First-principles data

| crystal | symmetry | case | measured | theory | remark | result |
|---|---|---|---|---|---|---|
| Ba3Mg2Cu2Sb4 | P-3m1 | - | - | vdW-DF3-opt2 | - | C33 69.72 GPa; C44 30.85 GPa; Hill-averaged Poisson ratio 0.230; polycrystalline longitudinal sound velocity 3.920 km/s; S-wave velocity of the polycrystalline material 2.322 km/s; elastic Debye temperature θD 246.4 K |
| SnW₃Se₈ | No. 44 | - | - | r2SCAN+rVV10 | doubtful: it includes the strain energy of another functional's geometry | ΔHf -0.35 eV per atom |
| Al₂SeS | - | freestanding sheet, on the lattice of Ga2SeS | - | DFT-PBEsol | - | EA 4.04 eV |
| Co3PdNi4 | C2/m | -1% biaxial strain in the (100) plane | - | DFT (r2SCAN) | - | magnetization M 1.09 μB per atom |
| B19 VPt | - | at 2.5 GPa | VPt (P4/mmm) at ambient pressure: volume 14.08 Å³/atom (diffraction) | MEAM (force field) | - | atomic volume 13.9 Å3/atom |
| TaNbS₄ | No. 187 | - | - | rev-vdW-DF2 | - | average DOS within approximately ±0.2 eV of the Fermi level 0.854 states/eV per atom |
| CsLaSTe | R3m | -1.2% biaxial strain in the (0001) plane | - | CHGNet 0.3.0 (machine-learned potential) | - | strain energy per atom 0.895 meV/atom; mean in-plane stress (negative in compression) -0.329 GPa |
| CdSiP₂ | No. 122 | -1.5% biaxial strain in the (001) plane | - | OFR2 | - | atomic volume 20.8 Å3/atom |
| PdPtGe₂S₆ | No. 8 | - | - | PBEsol+DMFT | - | largest long-lived d-shell local moment in the paramagnetic state 0.000 μ_B; largest equal-time local magnetic moment of any d shell 0.823 μ_B |
| FeS2I | C2/m | +1.5% biaxial strain in the (001) plane | - | DFT-PBEsol | - | calculated band gap 0.00 eV |
| Ga₂AlP₃ | No. 8 | Cm order with 44% unlike pairs | - | PET-OMat-S (machine-learned potential) | - | atomic volume 20.9 Å3/atom |
| Hf4MnFe3 | P4/mmm | - | - | revTPSS | - | calculated band gap 0.00 eV |
| IrSnSe₄ | No. 10 | - | - | HSE06+D3(BJ) | - | atomic volume 20.7 Å3/atom |
| IrN₂ | No. 14 | -2.25% biaxial strain in the (100) plane | - | DFT (r2SCAN) | - | mean in-plane stress (negative in compression) -23.33 GPa |
| Ag₂Sb₂MnTe₆ | No. 12 | - | - | DFT (r2SCAN) | - | average DOS within approximately ±0.4 eV of the Fermi level 0.408 states/eV per atom; degree of spin polarisation around EF 36.43 %; Hill shear modulus 17.51 GPa; Hill-averaged Young's modulus 45.93 GPa; maximum local spin moment 4.256 μ_B; Hill-averaged Poisson ratio 0.312 |
| RhNiPt₂Al₄ | No. 44 | -0.8% uniaxial strain along [010] | - | MACE-MPA-0 (machine-learned potential) | doubtful: it relaxed to a cell whose proportions differ from the given one's by over 8% | strain energy per atom 0.236 meV/atom; uniaxial stress (+ tensile, − compressive) -0.733 GPa |
| VSe2 | P-3m1 | spins ferromagnetic | - | rev-vdW-DF2 | - | atomic volume 19.6 Å3/atom |
| La6LuSe8 | Fm-3m | - | - | hybrid DFT (HSE06) | - | calculated band gap 0.00 eV |
| Ni₂CoSn | No. 216 | - | - | RPA@PBEsol | doubtful: it includes the strain energy of another functional's geometry | ΔHf -0.04 eV per atom |
| Pb₅MgSe₃Te₃ | No. 156 | -4.5% biaxial strain in the (11-20) plane, other dimensions held | - | hybrid DFT (HSE06) | - | mean nearest-neighbor separation 2.934 Å; distance from lead to the closest atom in its first coordination shell 2.945 Å; maximum first-shell Pb–neighbour separation r_max 3.145 Å |
| AgMg₅ | No. 140 | on the lattice of AgCd5 | - | DFT-PBEsol | - | average DOS within approximately ±0.4 eV of the Fermi level 0.386 states/eV per atom |
| VAgCd₂ | No. 123 | on the lattice of VCuCd2 | - | DFT (r2SCAN) | - | mean nearest-neighbor separation 2.888 Å; average of the 12 shortest interatomic distances from the Ag site 2.900 Å |
| low-cristobalite AlPO₄ | No. 20 | - | AlPO4 (P3121): volume 12.86 Å³/atom (diffraction) | DFT (r2SCAN) | - | atomic volume 14.7 Å3/atom |
| ScVTa2O8 | P2 | - | - | WC | - | average DOS within approximately ±0.4 eV of the Fermi level 0.298 states/eV per atom; degree of spin polarisation around EF 100 %; maximum local spin moment 1.799 μ_B |
| Sr3Bi2Se6 | R-3m | -1.2% uniaxial strain along [1-100] | - | HSE06+D3(BJ) | - | calculated band gap 1.30 eV |
| AlO | P41212 | - | - | DFT (LDA) | - | effective mass of electrons 1.06 m₀ |
| In₂AlGaSe₆ | No. 1 | +1.5% uniaxial strain along [001] | - | DFT-PBEsol | - | atomic volume 26.7 Å3/atom |
| PbMgSn₃Se₂Te₃ | No. 38 | +1% biaxial strain in the (001) plane | - | DFT-PBEsol | doubtful | strain energy per atom 2.122 meV/atom |
| HfZr₅C₃N₃ | No. 8 | -3.6% biaxial strain in the (001) plane | - | LAK | - | average DOS within approximately ±0.4 eV of the Fermi level 0.261 states/eV per atom |
| Pb₂HfZrO₆ | No. 123 | on the lattice of Pb2HfTiO6 | - | DFT (r2SCAN) | - | calculated band gap 2.86 eV |
| YbMn₂Ge₂ | No. 139 | +0.8% biaxial strain in the (001) plane | - | DFT (r2SCAN) | not the ground state; 4f moments left out | magnetization M 1.53 μB per atom |
| V₃Cr₅ | No. 123 | - | - | DFT (LDA) | - | calculated band gap 0.00 eV |